DFT results

r2SCANh run on orthorhombic Tl3NbO4 (Imm2) finished: theoretical band gap = 3.43 eV
DD-r2SCANH with spin-orbit coupling run on monoclinic InSbSe (Pm) finished: theoretical band gap = 1.61 eV
DFT-HSE06 run on orthorhombic tetraarsenic triselenide (Pnma) finished: theoretical band gap = 2.11 eV
DFT-HSE06 run on PtAsP (P213) finished: theoretical band gap = 1.17 eV
r2SCANh run on orthorhombic Tm4Mo4O11 (Pbam) (remark: 4f levels left out) finished: theoretical band gap = 0.77 eV
DFT-HSE06 run on cubic Tl3TaS4 (I-43m) finished: theoretical band gap = 3.27 eV [experimental value: optical gap 2.6 eV (optical transmittance edge)]
DD-r2SCANH with spin-orbit coupling run on 2H-MoTe2 (P63/mmc) finished: theoretical band gap = 1.05 eV [experimental value: band gap 1.0 eV (2H)]
DD-RSH-CAM with spin-orbit coupling run on trigonal Ca6N3I2Cl (P-3m1) finished: theoretical band gap = 3.79 eV
DFT-HSE06 run on tetragonal potassium tetrafluoromanganate(III) (P4/mmm) finished: theoretical band gap = 2.79 eV
DFT-r2SCAN run on Nb2VC2 (R-3m) finished: theoretical band gap = 0.00 eV
DD-r2SCANH with spin-orbit coupling run on B3 aluminum arsenide finished: theoretical band gap = 2.26 eV [experimental value: band gap 2.13 eV (indirect)]
DFT-HSE06 run on rhombohedral RbBS2 (R-3c) finished: theoretical band gap = 3.86 eV
DFT-HSE06 run on Hg2SnSe4 (I-4) finished: theoretical band gap = 1.01 eV
DFT-HSE06 run on ScGeTe4 (Cmc21) finished: theoretical band gap = 0.00 eV
DFT-r2SCAN run on monoclinic dibarium trisilicate (P21/c) finished: theoretical band gap = 5.22 eV
evGW0 run on tetragonal Zn2SnS4 (I-42m) finished: theoretical band gap = 3.38 eV